First-principles data

[RS-DDH+SOC] BiTaO4 (space group P-1), K substituting for Bi (site 2 of 2), 1 in 4 (remark: doubtful): calculated max. energy gap near E_F = 1.873 eV [experiment: undoped BiTaO4 (P-1): band gap = 2.77 eV (powder, UV-visible diffuse reflectance)]